PBEsol run on VTiO4 (space group Pmn2_1) finished: ρ = 4.146 g/cm3, average nearest-neighbor distance = 1.858 Å, a = 2.885 Å, b-axis length = 9.319 Å, unit-cell parameter c = 4.851 Å, mean distance between the vanadium site and the 6 closest atoms = 1.933 Å
PBE run on Mo5TaN6 (space group C2/m), -1.2% axial strain in the [010] direction finished: mean density of states in a window of roughly ±0.4 eV centred on EF = 0.425 states/eV per atom
r2SCAN run on MoWSe4 (space group P-6m2) (remark: doubtful: it includes the strain energy of another functional's geometry) finished: E_f = -0.66 eV/atom
rev-vdW-DF2 run on Sn3GeO4 (space group C2/m), +3% axial strain in the [001] direction finished: calculated E_gap = 0.47 eV
optB88-vdW run on gray selenium (Se), biaxially strained by -0.8% in the (0001) plane (remark: without LO-TO splitting) finished: highest-frequency Γ mode without LO–TO splitting = 195 cm^-1; vs experimental value: unstrained Se (trigonal, P3121): highest zone-centre phonon = 29.5 meV (A1 mode, Raman)
PBEsol run on ScAlN2 (space group R3m), +0.75% biaxial strain in the (10-10) plane (remark: doubtful) finished: directionally averaged hole effective mass (harmonic mean) = 2.166 m_0
PET-MAD-S 1.6+D3(BJ) (machine-learned potential) run on Ga5P4As (space group R3m) finished: V/N = 20.4 Å3/atom
r2SCAN+D4 run on CuAl (space group P-1), -1% axial strain in the [001] direction finished: calculated E_gap = 0.00 eV; vs experimental value: unstrained CuAl (body-centered orthorhombic): band gap = 0 eV (metallic, no gap)
PBE run on FeScLa2O6 (space group P4/mmm) (remark: doubtful) finished: largest local spin magnetic moment μ_spin = 2.176 μB
revPBE+D3(BJ) run on SnPbPSb (space group R3m) finished: CBM effective mass = 0.36 m_0
LDA run on Re2Se3Te (space group P3m1), pressurized to 4 GPa finished: calculated E_gap = 0.00 eV
PBEsol run on TaCrC2 (space group R-3m), spin polarization neglected finished: calculated E_gap = 0.00 eV
MACE-MPA-0 (machine-learned potential) run on NbIr2VO8 (space group Imm2) (remark: doubtful: it relaxed to a cell whose proportions differ from the given one's by over 8%; without LO-TO splitting) finished: highest-frequency Γ mode without LO–TO splitting = 702 cm^-1
SevenNet-0 (machine-learned potential) run on HfTiO4 (hafnium titanate) (space group P-42_1m), (001)-plane biaxial strain: +2.4%, cell clamped out of plane finished: energy difference ΔE with respect to the unstrained lattice = 15.82 meV atom⁻¹, average in-plane stress (σxx + σyy)/2 (tensile > 0) = 8.408 GPa
PBE run on AlTaZrC (space group P6_3mc) finished: mean density of states in a window of roughly ±0.4 eV centred on EF = 0.334 states/eV per atom
PET-OMAD-S (machine-learned potential) run on InScO3 (space group R3c), biaxially strained by -3% in the (0001) plane finished: V/N = 11.8 Å3/atom
PBEsol run on PbSnCs2Cl6 (space group P4/mmm), biaxially strained by -2% in the (001) plane finished: V/N = 33.3 Å3/atom
PET-OMat-S (machine-learned potential) run on MnHf3 (space group P4/mmm) finished: V/N = 19.0 Å3/atom
PBEsol run on murdochite-type Ni6MnO8 (space group Fm-3m) (remark: not the ground state) finished: mean density of states in a window of roughly ±0.4 eV centred on EF = 0.727 states/eV per atom, DOS spin polarization near EF = -31.49 %, largest local spin magnetic moment μ_spin = 2.713 μB
SevenNet-l3i5 (machine-learned potential) run on CuTi (space group P6_3/mmc) finished: E_f = 0.16 eV/atom; vs experimental value: CuTi (P4/nmm): formation enthalpy = -19.2 kJ/mol (powder, high-temperature calorimetry)
r2SCAN run on NbScB4 (space group P6/mmm) finished: E_f = -0.95 eV/atom
PBEsol run on Ga2Tl2SeTe3 (space group Pma2) finished: E_f = -0.37 eV/atom
PBE+D3(BJ) run on Bi2Sc2As3I3 (space group C2/m) finished: V/N = 29.0 Å3/atom
RPBE run on zinc-blende ZnO, biaxially strained by -2% in the (111) plane finished: V/N = 12.5 Å3/atom; vs experimental value: unstrained ZnO (P63mc): volume = 11.80 Å³/atom (diffraction)